orthorhombic V2SeS (Pmc2_1) by DFT (PBEsol) -> calculated bandgap 0.0 eV
tetragonal FeMnLaSi2 (I-4m2), (100) face, 5.9 Å film by HSE06 hybrid DFT -> density of electronic states g(E) within roughly 0.2 eV on either side of the Fermi level 0.395 states/eV per atom, spin polarization near EF 28.29 %, highest spin magnetic moment among all atomic sites 3.977 μB
tetragonal Ni6PdAgLa4As8 (I-42m) by MACE-MPA-0 (machine-learned potential) -> bulk modulus B 99 GPa
monoclinic Zr2Lu2O7 (C2/m), (110) face, 5.4 Å film by DFT (PBEsol) -> conduction band minimum below the vacuum level 3.2 eV
hexagonal CuLuO2 (P6_3/mmc) by HSE06 hybrid DFT -> calculated largest Eg near the Fermi energy 3.852 eV, calculated highest occupied to lowest unoccupied eigenvalue gap 3.852 eV
orthorhombic NiCoSc4Mg4 (Cmmm) by r2SCAN meta-GGA -> density of electronic states g(E) within roughly 0.4 eV on either side of the Fermi level 0.565 states/eV per atom, spin polarization near EF -5.60 %
orthorhombic CaF2 (Pnma), substitutional Mg impurity at the Ca site (Mg(Ca)), 1 in 8 by HSE06 hybrid DFT -> calculated largest Eg near the Fermi energy 9.380 eV, calculated highest occupied to lowest unoccupied eigenvalue gap 9.380 eV [experiment: undoped CaF2 (Fm-3m): optical gap = 11.11 eV (single crystal, synchrotron normal-incidence reflectance)]
orthorhombic In5AsSb4 (Imm2), (010) face, 11.4 Å film by r2SCAN+rVV10 -> IP 4.8 eV